First-principles data

Compound	Symmetry	Case	Method	Remark	Cell volume per atom [A^3/atom]	lab value
Br5ClInLi2Rb	P1	at 2 GPa	PET-OMAD-S (machine-learned potential)	-	27.8	-
Bi2CdSi	I-42d	uniaxially strained by -2% along [100]	DFT-LDA	-	31.8	-
ScHfRh2	Fm-3m	-	SevenNet-l3i5 (machine-learned potential)	-	17.3	-
Al2GaGe	R3m	-	DFT-LDA	-	18.2	-
Bi3Ga3InP	P3m1	-	PET-OMAD-S (machine-learned potential)	-	30.0	-
MgNaP	P4/nmm	-	r²SCAN	-	21.1	-
N3YZr2	I4/mmm	+1% equibiaxial strain in (001)	SevenNet-0 (machine-learned potential)	-	13.2	-
LiNaSe2Zn	Cm	-	GGA-PBEsol	-	20.6	-
Co2HfSc3	Fmm2	-	r²SCAN	-	18.3	-
Sc3HfZn4	P4/mmm	-	MACE-MPA-0 (machine-learned potential)	-	18.4	-
SrCd3O4	Pm-3m	-	DFT-LDA	-	13.5	-
LaAgSi	I-4m2	-	MACE-MPA-0 (machine-learned potential)	-	23.9	-
Au2IrMg3	P4/mmm	-	rMS-RPBEl	-	16.7	-
AlInO3	P6_3/mmc	at 3 GPa	SevenNet-l3i5 (machine-learned potential)	-	11.1	-
anatase-type zirconium dioxide	-	at 4 GPa	SCAN	-	14.0	ZrO2 (P21/c) at ambient pressure: volume 11.88 Å³/atom (diffraction)
SiO2 (silica)	C222_1	-	r²SCAN	-	14.9	volume 15.08 Å³/atom (diffraction)
CdGa2Pt2	P-3m1	-	TM	doubtful: the cell isn't fully relaxed	17.4	-
HfW2AlN4	P3m1	-	r²SCAN	-	12.0	-
CoGd3Sn	Pm-3m	-	r²SCAN	-	27.0	-
CoHfP2Ru	I-4m2	-	PET-OMat-S (machine-learned potential)	-	13.6	-
AlGaPd	P-6m2	-	WC	-	15.3	-
C8PbSi7	P-4m2	-	GGA-PBEsol	-	11.1	-
PbGaAlTe4	P4/nbm	-	B3LYP	-	35.3	-
HgZn7S6Te2	P3m1	-	Stillinger-Weber (force field)	-	22.8	-